{"compound": "YVO3", "space_group": "Pm-3m, No. 221", "method": "DFT (PBE)", "average DOS within approximately ±0.2 eV of the Fermi level [states/eV per atom]": 0.544, "degree of spin polarisation around E_F [%]": 22.93}
{"compound": "ordered TlCl0.5I0.5", "space_group": "Amm2, No. 38", "method": "rev-vdW-DF2", "E_f [eV atom⁻¹]": -0.9}
{"compound": "TlNbS3", "space_group": "Pnma, No. 62", "method": "HSE06@PBE", "calculated smallest direct gap [eV]": 1.260}
{"compound": "RbNaPb2Cl6", "space_group": "P4/mmm, No. 123", "system": "1.5 GPa", "method": "DFT-LDA", "lattice parameter along the a axis [Å]": 5.401, "lattice parameter c [Å]": 10.84, "mass density [g/cm^3]": 3.864, "mean NN distance [Å]": 2.919, "shortest bond length from Cl to its first coordination sphere [Å]": 2.694, "first-shell Cl bond distance (max.) [Å]": 2.725}
{"compound": "CaF2-type cobalt disilicide", "method": "GFN1-xTB (tight binding)", "V/N [Å³ per atom]": 14, "experimental value": "volume 12.87 Å³/atom (diffraction)"}
{"compound": "YGa2AlN4", "space_group": "Pm, No. 6", "method": "DFT (PBEsol)", "remark": "doubtful: it includes the strain energy of another functional's geometry", "E_f [eV atom⁻¹]": -1.1}
{"compound": "BiSbTe3", "space_group": "Pmc21, No. 26", "method": "DFT (PBE)", "directionally averaged hole effective mass (harmonic mean) [m_0]": 0.222, "experimental value": "BiSbTe3 (R-3m): hole mass 0.14 m_e (single crystal, cyclotron mass, field normal to sample surface, p-type metallic sample, Shubnikov-de Haas oscillations)"}
{"compound": "VSi5C6", "space_group": "P3m1, No. 156", "system": "FM", "method": "DFT (PBEsol)", "average DOS within approximately ±0.4 eV of the Fermi level [states/eV per atom]": 0.173, "degree of spin polarisation around E_F [%]": 4.49, "largest atomic spin magnetic moment [Bohr magnetons]": 0.399}
{"compound": "Sn3Si", "space_group": "P3m1", "method": "DFT (PBE)", "remark": "without LO-TO splitting", "highest-frequency Γ mode without LO–TO splitting [cm^-1]": 312}
{"compound": "GeSiN2O", "space_group": "P21", "system": "+0.75% biaxial strain in the (100) plane", "method": "DFT (PBE)", "first-shell Ge bond distance (max.) [Å]": 1.854, "strain component in the direction normal to (100) [%]": -0.371}
{"compound": "NiCr2P2O10", "space_group": "P21/c, No. 14", "method": "PBE+U", "E_f [eV atom⁻¹]": -2.3}
{"compound": "PdNi3", "space_group": "C2/m, No. 12", "method": "PW91", "magnetic moment per atom [μB per atom]": 0.6, "experimental value": "Ni0.75Pd0.25 (alloy, Fm-3m): saturation moment per atom 0.59 μB"}
{"compound": "Fe3Co2Ni", "space_group": "P-3m1", "method": "MACE-MPA-0 (machine-learned potential)", "remark": "without LO-TO splitting", "highest-frequency Γ mode without LO–TO splitting [cm^-1]": 233}
{"compound": "WBiI", "space_group": "P-6m2", "method": "DFT (PBEsol)", "calculated band gap [eV]": 0.0}
{"compound": "Ga4NPAs2", "space_group": "Pmm2, No. 25", "method": "PBE+D3(BJ)", "V/N [Å³ per atom]": 21}
{"compound": "Ca2TiMnO6", "space_group": "Fm-3m, No. 225", "method": "DFT (PBEsol)", "remark": "not the ground state", "V/N [Å³ per atom]": 11}